Crystal & Space group & lab value & Theory & Remark & Result \\
\hline
In$_4$P$_2$BiSb & P3m1 & - & HSE06 hybrid DFT & - & VRH shear modulus G 23.16 GPa; Young's modulus (Voigt–Reuss–Hill average) 60.22 GPa; elastic tensor component C$_{11}$ 81.95 GPa; elastic tensor component C$_{12}$ 38.84 GPa; elastic tensor component C$_{13}$ 26.69 GPa; elastic tensor component C$_{33}$ 103.2 GPa \\
intermetallic LaPdAuAg & R3m & - & SevenNet-l3i5 (machine-learned potential) & - & VRH shear modulus G 18.79 GPa; Young's modulus (Voigt–Reuss–Hill average) 52.41 GPa; elastic tensor component C$_{11}$ 124.9 GPa; elastic tensor component C$_{12}$ 79.39 GPa; elastic tensor component C$_{13}$ 66.47 GPa; elastic tensor component C$_{33}$ 89.88 GPa \\
Ga$_3$Al$_3$P$_4$As$_2$ & Pmm2 & - & PET-MAD-S 1.6 (machine-learned potential) & - & VRH shear modulus G 45.47 GPa; Young's modulus (Voigt–Reuss–Hill average) 113.1 GPa; Hill-averaged Poisson ratio 0.244; empirically estimated Vickers hardness 6.866 GPa; polycrystalline longitudinal sound velocity 6.037 km s⁻¹; polycrystalline transverse sound velocity 3.513 km s⁻¹ \\
MoPd2Zn & I4/mmm & - & MACE-MPA-0 (machine-learned potential) & - & VRH shear modulus G 58.23 GPa; Young's modulus (Voigt–Reuss–Hill average) 156.1 GPa; elastic tensor component C$_{11}$ 196.6 GPa; elastic tensor component C$_{12}$ 144.3 GPa; elastic tensor component C$_{13}$ 137.0 GPa; elastic tensor component C$_{33}$ 238.7 GPa \\
intermetallic ScCu$_2$In$_3$ & P6/mmm & - & PET-OMat-S (machine-learned potential) & - & VRH shear modulus G 29.14 GPa; Young's modulus (Voigt–Reuss–Hill average) 77.11 GPa; elastic tensor component C$_{11}$ 102.8 GPa; elastic tensor component C$_{12}$ 55.28 GPa; elastic tensor component C$_{13}$ 47.73 GPa; elastic tensor component C$_{33}$ 154.8 GPa \\
InGaAl2O6 & R-3 & - & DFT (PBEsol) & - & VRH shear modulus G 90.94 GPa; Young's modulus (Voigt–Reuss–Hill average) 231.9 GPa; elastic tensor component C$_{11}$ 372.2 GPa; elastic tensor component C$_{12}$ 128.3 GPa; elastic tensor component C$_{13}$ 74.96 GPa \\
cesium thorium lead sulfide (Cs$_2$ThPbS$_4$) & P2/m & - & MACE-MPA-0+D3(BJ) (machine-learned potential) & - & VRH shear modulus G 19.63 GPa; Young's modulus (Voigt–Reuss–Hill average) 49.94 GPa; highest Gamma-point phonon wavenumber of the calculated cell 273.9 1/cm; Hill-averaged Poisson ratio 0.272; polycrystalline longitudinal sound velocity 3.380 km s⁻¹; polycrystalline transverse sound velocity 1.892 km s⁻¹ \\
barium magnesium oxide (BaMgO$_2$) & P4/mmm & - & DFT (PBEsol) & - & VRH shear modulus G 49.30 GPa; Young's modulus (Voigt–Reuss–Hill average) 125.8 GPa; highest Gamma-point phonon wavenumber of the calculated cell 426.5 1/cm; Hill-averaged Poisson ratio 0.276; polycrystalline longitudinal sound velocity 5.699 km s⁻¹; polycrystalline transverse sound velocity 3.170 km s⁻¹ \\
scandium indium yttrium nitride (Sc$_2$InYN$_4$) & Cmmm & - & DFT (PBEsol) & - & VRH shear modulus G 119.0 GPa; Young's modulus (Voigt–Reuss–Hill average) 295.7 GPa; Hill-averaged Poisson ratio 0.242; polycrystalline longitudinal sound velocity 7.712 km s⁻¹; polycrystalline transverse sound velocity 4.496 km s⁻¹ \\
intermetallic NiZnAl & Imma & - & PET-OMat-S (machine-learned potential) & - & VRH shear modulus G 63.89 GPa; Young's modulus (Voigt–Reuss–Hill average) 160.5 GPa; Hill-averaged Poisson ratio 0.256; polycrystalline longitudinal sound velocity 5.929 km s⁻¹; polycrystalline transverse sound velocity 3.395 km s⁻¹; θ$_D$ from the mean sound velocity 454.5 K \\
intermetallic TiNbMoCo & F$\bar{4}$3m & - & SevenNet-l3i5 (machine-learned potential) & - & VRH shear modulus G 32.82 GPa; Young's modulus (Voigt–Reuss–Hill average) 92.24 GPa; elastic tensor component C$_{11}$ 199.8 GPa; elastic tensor component C$_{12}$ 143.1 GPa; elastic tensor component C$_{44}$ 36.18 GPa; Hill-averaged Poisson ratio 0.405 \\
In$_2$AlGaSbAs$_3$ & Cm & - & SevenNet-0+D3(BJ) (machine-learned potential) & - & VRH shear modulus G 19.36 GPa; Young's modulus (Voigt–Reuss–Hill average) 51.92 GPa; Hill-averaged Poisson ratio 0.341; empirically estimated Vickers hardness 2.924 GPa; polycrystalline longitudinal sound velocity 3.938 km s⁻¹; polycrystalline transverse sound velocity 1.935 km s⁻¹ \\
ordered Cd$_{0.8}$Hg$_{0.2}$O & I4/m & - & MACE-MPA-0 (machine-learned potential) & - & VRH shear modulus G 32.71 GPa; Young's modulus (Voigt–Reuss–Hill average) 89.91 GPa; elastic tensor component C$_{11}$ 151.6 GPa; elastic tensor component C$_{12}$ 93.37 GPa; elastic tensor component C$_{13}$ 103.9 GPa; elastic tensor component C$_{33}$ 171.9 GPa \\
molybdenum germanide (Mo$_2$Ge$_3$) & I4/mmm & - & PET-OMat-S (machine-learned potential) & - & VRH shear modulus G 46.61 GPa; Young's modulus (Voigt–Reuss–Hill average) 127.5 GPa; elastic tensor component C$_{11}$ 247.0 GPa; elastic tensor component C$_{12}$ 134.0 GPa; elastic tensor component C$_{13}$ 103.4 GPa; elastic tensor component C$_{33}$ 276.4 GPa \\
antifluorite Li$_2$O & - & Young's modulus = 140 GPa (ceramic), C11 = 202 GPa (300 K, inelastic neutron scattering), C12 = 21.5 GPa (300 K, inelastic neutron scattering), C44 = 67 GPa & DFT (PBEsol) & - & VRH shear modulus G 71.20 GPa; Young's modulus (Voigt–Reuss–Hill average) 166.3 GPa; elastic tensor component C$_{11}$ 209.5 GPa; elastic tensor component C$_{12}$ 20.36 GPa; elastic tensor component C$_{44}$ 58.82 GPa; Hill-averaged Poisson ratio 0.168 \\
intermetallic HfNbCu & P4/nmm & - & PET-OMat-S (machine-learned potential) & - & VRH shear modulus G 46.69 GPa; Young's modulus (Voigt–Reuss–Hill average) 125.4 GPa; elastic tensor component C$_{11}$ 187.1 GPa; elastic tensor component C$_{12}$ 106.2 GPa; elastic tensor component C$_{13}$ 97.63 GPa; elastic tensor component C$_{33}$ 221.1 GPa \\
iron cobalt nickel germanide (Fe$_3$CoNi$_2$Ge$_2$) & Fmmm & - & PET-OMat-S (machine-learned potential) & - & VRH shear modulus G 58.42 GPa; Young's modulus (Voigt–Reuss–Hill average) 154.7 GPa; Hill-averaged Poisson ratio 0.324; polycrystalline longitudinal sound velocity 5.112 km s⁻¹; polycrystalline transverse sound velocity 2.607 km s⁻¹; θ$_D$ from the mean sound velocity 381.9 K \\
yttrium silver platinum phosphide (Y$_2$Ag$_5$PtP$_2$) & Fmm2 & - & PET-MAD-S 1.6 (machine-learned potential) & - & VRH shear modulus G 35.17 GPa; Young's modulus (Voigt–Reuss–Hill average) 92.15 GPa; highest Gamma-point phonon wavenumber of the calculated cell 328.4 1/cm; formation energy referenced to the P4mm phases of YPt$_3$P and YAg$_3$P 19.83 meV/atom; Hill-averaged Poisson ratio 0.310; polycrystalline longitudinal sound velocity 3.919 km s⁻¹ \\
barium tungsten oxide (Ba$_2$WO$_4$) & I4/mmm & - & SevenNet-l3i5 (machine-learned potential) & doubtful: it relaxed to a cell whose proportions differ from the given one's by over 8% & VRH shear modulus G 35.50 GPa; Young's modulus (Voigt–Reuss–Hill average) 93.30 GPa; elastic tensor component C$_{11}$ 128.2 GPa; elastic tensor component C$_{12}$ 70.22 GPa; elastic tensor component C$_{13}$ 51.70 GPa; elastic tensor component C$_{33}$ 149.3 GPa \\
tantalum niobium titanium nitride (TaNb$_2$Ti$_2$N$_5$) & P3m1 & - & SevenNet-l3i5 (machine-learned potential) & - & VRH shear modulus G 149.0 GPa; Young's modulus (Voigt–Reuss–Hill average) 378.5 GPa; elastic tensor component C$_{11}$ 495.5 GPa; elastic tensor component C$_{12}$ 212.5 GPa; elastic tensor component C$_{13}$ 86.49 GPa; elastic tensor component C$_{33}$ 714.4 GPa \\
CsSiTe$_3$ & P$\bar{1}$ & - & DFT (PBEsol) & - & VRH shear modulus G 6.41 GPa; Young's modulus (Voigt–Reuss–Hill average) 16.42 GPa; Hill-averaged Poisson ratio 0.281; polycrystalline longitudinal sound velocity 2.103 km s⁻¹; polycrystalline transverse sound velocity 1.160 km s⁻¹ \\
cesium niobium bismuth oxide (Cs$_3$Nb$_2$BiO$_9$) & P$\bar{3}$m1 & - & MACE-MPA-0 (machine-learned potential) & - & VRH shear modulus G 59.87 GPa; Young's modulus (Voigt–Reuss–Hill average) 134.2 GPa; elastic tensor component C$_{11}$ 140.1 GPa; elastic tensor component C$_{12}$ 19.63 GPa; elastic tensor component C$_{13}$ 15.87 GPa; elastic tensor component C$_{33}$ 147.3 GPa \\
Ti$_4$AuAsN$_2$ & P$\bar{6}$m2 & - & MACE-MPA-0 (machine-learned potential) & - & VRH shear modulus G 71.71 GPa; Young's modulus (Voigt–Reuss–Hill average) 188.4 GPa; elastic tensor component C$_{11}$ 269.9 GPa; elastic tensor component C$_{12}$ 107.3 GPa; elastic tensor component C$_{13}$ 128.0 GPa; elastic tensor component C$_{33}$ 249.4 GPa \\
lanthanum nickel nitride (La$_2$NiN$_2$) & I4/mmm & - & MACE-MPA-0 (machine-learned potential) & - & VRH shear modulus G 38.34 GPa; Young's modulus (Voigt–Reuss–Hill average) 101.5 GPa; elastic tensor component C$_{11}$ 180.1 GPa; elastic tensor component C$_{12}$ 56.09 GPa; elastic tensor component C$_{13}$ 57.13 GPa; elastic tensor component C$_{33}$ 162.4 GPa \\
ordered Sn$_{0.25}$Ge$_{0.125}$Si$_{0.625}$ & Cmm2 & - & DFT (PBEsol) & - & VRH shear modulus G 44.66 GPa; Young's modulus (Voigt–Reuss–Hill average) 111.2 GPa; Hill-averaged Poisson ratio 0.245; empirically estimated Vickers hardness 6.744 GPa; polycrystalline longitudinal sound velocity 5.775 km s⁻¹; polycrystalline transverse sound velocity 3.354 km s⁻¹ \\
zinc zirconium titanium oxide (Zn$_2$ZrTiO$_6$) & R3 & - & SevenNet-l3i5+D3(BJ) (machine-learned potential) & - & VRH shear modulus G 62.78 GPa; Young's modulus (Voigt–Reuss–Hill average) 169.0 GPa; elastic tensor component C$_{11}$ 290.2 GPa; elastic tensor component C$_{12}$ 160.9 GPa; elastic tensor component C$_{13}$ 130.4 GPa; elastic tensor component C$_{33}$ 235.8 GPa \\
ordered HgS$_{0.75}$Te$_{0.25}$ & R3m & - & DFT-LDA & - & VRH shear modulus G 13.12 GPa; Young's modulus (Voigt–Reuss–Hill average) 36.73 GPa; elastic tensor component C$_{11}$ 82.45 GPa; elastic tensor component C$_{33}$ 92.66 GPa; elastic tensor component C$_{44}$ 11.44 GPa; Hill-averaged Poisson ratio 0.399 \\
HgMg4Se4Te & Imm2 & - & PET-OMAD-S (machine-learned potential) & - & VRH shear modulus G 12.42 GPa; Young's modulus (Voigt–Reuss–Hill average) 34.02 GPa; Hill-averaged Poisson ratio 0.370; polycrystalline longitudinal sound velocity 3.697 km s⁻¹; polycrystalline transverse sound velocity 1.681 km s⁻¹; θ$_D$ from the mean sound velocity 185.8 K \\
Cs$_2$Rb$_2$OI$_2$ & I4/mmm & - & DFT (PBEsol) & - & VRH shear modulus G 4.68 GPa; Young's modulus (Voigt–Reuss–Hill average) 12.37 GPa; elastic tensor component C$_{11}$ 25.59 GPa; elastic tensor component C$_{12}$ 6.91 GPa; elastic tensor component C$_{13}$ 4.81 GPa; elastic tensor component C$_{33}$ 20.83 GPa \\
WMoRu4Cu2 & Amm2 & - & PET-OMAD-S (machine-learned potential) & - & VRH shear modulus G 105.4 GPa; Young's modulus (Voigt–Reuss–Hill average) 281.0 GPa; Hill-averaged Poisson ratio 0.333; polycrystalline longitudinal sound velocity 5.768 km s⁻¹; polycrystalline transverse sound velocity 2.888 km s⁻¹; θ$_D$ from the mean sound velocity 406.9 K \\
La$_3$Au$_3$SbP$_2$H$_3$ & R3 & - & PET-OMAD-S (machine-learned potential) & - & VRH shear modulus G 39.44 GPa; Young's modulus (Voigt–Reuss–Hill average) 101.8 GPa; elastic tensor component C$_{11}$ 157.4 GPa; elastic tensor component C$_{12}$ 67.53 GPa; elastic tensor component C$_{13}$ 50.93 GPa; elastic tensor component C$_{33}$ 99.48 GPa \\
Ga4PAs2Sb & R3m & - & MACE-MPA-0 (machine-learned potential) & - & VRH shear modulus G 30.69 GPa; Young's modulus (Voigt–Reuss–Hill average) 78.53 GPa; elastic tensor component C$_{11}$ 103.2 GPa; elastic tensor component C$_{12}$ 36.79 GPa; elastic tensor component C$_{13}$ 33.21 GPa; elastic tensor component C$_{33}$ 122.5 GPa \\